DFT results

SbBN2 (space group P3m1), Se dopant on a N site (site 2 of 4), 6.25% Se by rev-vdW-DF2 (remark: doubtful) → c-axis lattice parameter 15.99 Å
W2MoS4Se2, Fe dopant on a W site (next to 6 S) in a sheet, 25% Fe by PBEsol+U → cell spin magnetic moment 2 μB, maximum spin magnetic moment on a single atom 2.908 μB
hcp elemental iron (space group P6_3/mmc) by DFT (PBE) (remark: doubtful) → V/N 10.2 Å³/atom [expt.: Fe (Im-3m): volume 11.78 Å³/atom (298 K, diffraction)]
Ni4CuAuIn6 (space group Immm) by DFT (LDA) (remark: doubtful: the average over energy may be far from the value at the Fermi level itself, and can even change the other way) → density of states N(E) averaged over approximately E_F ± 0.4 eV 0.482 states/eV per atom